First-principles data

crystal  space group  case  method  remark  result  observed
CaCu2Sn2  I4/mmm  -  PBEsol  -  near-Fermi-level density of states (DOS, window half-width ≈ 0.2 eV) 0.329 states/eV per atom  -
C4H12Br4FeP  F-43m  +2% biaxial strain in the (001) plane  r2SCAN+D3(BJ)  -  max. atomic spin moment ms 3.863 μ_B; strain energy Es 0.588 meV per atom; ⟨σ∥⟩ (tension positive) 0.294 GPa  -
AlSiSb  P3̄m1, trigonal  -  r2SCAN+rVV10  doubtful: it includes the strain energy of another functional's geometry  enthalpy of formation 0.1 eV per atom  -
Ba2SnIn  Cm  -4.5% uniaxial strain along [100]  HLE17  -  theoretical bandgap energy 0.0 eV  -
Ta-Cr-Zn compound Ta₂CrZn  P4/mmm, tetragonal  -  PBEsol  -  K0 200 GPa  -
C₆H₂Cl₂O₄  P2₁/c, monoclinic  biaxially strained by +2% in the (001) plane, cell otherwise fixed  r2SCAN  -  theoretical bandgap energy 1.3 eV  -
Ti8Ir  I4/mmm  at 4 GPa  r2SCAN  -  unit cell dimension a 9.752 Å; c-axis length 3.030 Å; ρ 6.628 g/cc; mean NN distance 2.705 Å; distance from titanium to the closest atom in its first coordination shell 2.683 Å; maximum distance from Ti to its first-shell neighbors 3.310 Å  -
Y4Co3Zn  Pmm2  -1% biaxial strain in the (010) plane  PBEsol+DMFT  -  highest long-lived on-site d-electron moment in the paramagnetic (PM) phase 0.354 μ_B; maximum short-time (τ = 0) d-shell moment 1.456 μ_B; quasiparticle mass enhancement 1.369  -
lead scandium bismuth oxide Pb₂ScBiO₆  Fm3̄m, cubic  -  TASK  -  me* 0.48 m₀  -
C₄H₈N₂O₄  C2/m, monoclinic  +2.4% shear deformation between [100] and [010]  rVV10  doubtful  hole eff. mass (directional harmonic avg.) 5.329 m₀  -
CS14  R-3m  +1.5% biaxial strain in the (0001) plane  PET-OMAD-S+D3(BJ) (machine-learned potential)  -  volume per atom 23 Å³ per atom  unstrained CS14 (R-3m): volume 25.30 Å³/atom (diffraction)
Nb-Mo-Co-Al compound NbMoCo₃Al₃  Pmm2, orthorhombic  -  HSE06  -  enthalpy of formation -0.3 eV per atom  -
CH₆N₄O₄  P2₁/c, monoclinic  -  rVV10  doubtful  me* 5.47 m₀  -
Hf-Co-Bi compound Hf₃CoBi  P2₁/m, monoclinic  -  LDA  doubtful: it includes the strain energy of another functional's geometry  enthalpy of formation -0.3 eV per atom  -
ordered Mg₀.₅Cd₀.₅S₀.₅Te₀.₂₅Se₀.₂₅  Pm, monoclinic  -  HSE06  -  theoretical bandgap energy 2.1 eV  -
Cr₂AsTe₆  P3̄1m, trigonal  -  PBEsol  -  enthalpy of formation -0.1 eV per atom  -